Within PET-OMat-S (machine-learned potential), TaNb2V3N6 (space group Pm) is found to have a formation energy from the elements of -1.1 eV per atom.
Within PET-OMat-S (machine-learned potential), NiSbTe4 (space group P2/m) is found to have an isotropic shear modulus μ (Hill approximation) of 13.95 GPa and an isotropic Young's modulus in the Voigt–Reuss–Hill (VRH) scheme of 37.38 GPa.
Within r²SCAN0, ScTaO4 (space group P-4m2) is found to have a calculated lowest direct band-gap energy E_dir of 5.429 eV.
Within PET-MAD-S 1.6 (machine-learned potential), β′-AuZn (-1% biaxial strain in the (001) plane) is found to have an E_strain of 0.253 meV/atom and a mean in-plane stress (negative in compression) of -0.237 GPa.
Within DFT (r2SCAN), HfZr2N3 (space group C2/m) (-1% uniaxial strain along [001]) is found to have a mean density of states in a window of roughly ±0.4 eV centred on E_F of 0.312 states/eV per atom, an E_strain of 1.376 meV/atom and a longitudinal stress in uniaxial tension (+) or compression (−) of -3.660 GPa.
Measurements on GaN (P63mc) find a band gap of 3.4 eV (wurtzite, optical). wurtzite GaN was studied in WC, where its calculated VBM–CBM gap equals 1.9 eV.
In experiments on unstrained SiSe2 (bulk chain structure of edge-sharing tetrahedra, Ibam), the highest zone-centre phonon is 515 cm⁻¹ (Raman). SiSe2 (space group I-42d) (on the lattice of SiS2) was studied in DFT-PBE (remark: without LO-TO splitting), where its highest-frequency Γ mode without LO–TO splitting equals 459 cm⁻¹.
Within MACE-MPA-0 (machine-learned potential), ordered Si0.125Ge0.875 (space group P-43m) (-1% biaxial strain in the (110) plane) is found to have an atomic volume of 23 Å³ per atom.
KRbY2Cd2As4 (space group Cm) (-1.5% biaxial strain in the (001) plane) was studied in DFT-PBEsol (remark: doubtful), where its electron effective mass equals 0.33 m₀.
Within SevenNet-l3i5 (machine-learned potential), YTiO3 (space group R3c) is found to have a min. optical phonon freq. at Γ (imag. as negative) of 137.9 cm⁻¹.
rock salt RbI (space group Fm-3m) was studied in AM05, where its harmonic mean of the directional hole effective masses equals 1.266 m₀.
Within DFT-PBEsol, CaMg2Sb2 (space group P-3m1) (-0.75% biaxial strain in the (0001) plane) is found to have an E_strain of 0.990 meV/atom and a mean in-plane stress (negative in compression) of -0.748 GPa.
Within hybrid DFT (HSE06), BaSrMn2O5 (space group Pmc21) (spins ferromagnetic) is found to have a maximum local spin moment of 3.746 μ_B.
Within r²SCAN+rVV10, PtPb2 (space group P31m) is found to have a mean density of states in a window of roughly ±0.4 eV centred on E_F of 0.496 states/eV per atom.
Within DFT-PBEsol, Al2Ga2P2AsSb (space group Cm) (-1.5% biaxial strain in the (100) plane) is found to have an electron effective mass of 0.28 m₀.
Within DFT (r2SCAN), SrCu2S2 (space group I4/mmm) (remark: doubtful) is found to have a B_0 of 77 GPa.
Within PET-OMat-S (machine-learned potential), Ti2MnRh (space group P4/mmm) is found to have a min. optical phonon freq. at Γ (imag. as negative) of 156.2 cm⁻¹.
Within DFT-PBEsol, Pb2BiTaO6 (space group Amm2) (+1% biaxial strain in the (001) plane) is found to have a calculated VBM–CBM gap of 1.5 eV.
Within PET-OMat-S (machine-learned potential), TaNb2P3 (space group Amm2) is found to have a min. optical phonon freq. at Γ (imag. as negative) of 102.5 cm⁻¹.
TiW6 (space group Fmmm) was studied in GFN1-xTB (tight binding), where its atomic volume equals 17 Å³ per atom.
Within DFT-PBEsol, NaBiSeTe (space group R3m) is found to have a calculated VBM–CBM gap of 1.1 eV.
Within DFT (LDA), YCd4PO4 (space group P4/mmm) (+1.6% biaxial strain in the (001) plane) is found to have a calculated VBM–CBM gap of 0.0 eV.
Zn3MnO4 (space group Pm-3m) was studied in MACE-MPA-0 (machine-learned potential), where its B_0 equals 167 GPa.
TaRu3 (space group Pm-3m) was studied in MACE-MPA-0 (machine-learned potential), where its isotropic aggregate V_P equals 5.580 km s⁻¹, its speed of sound (shear waves, polycrystal) equals 2.966 km s⁻¹ and its Debye temperature derived from elastic moduli equals 399.8 K.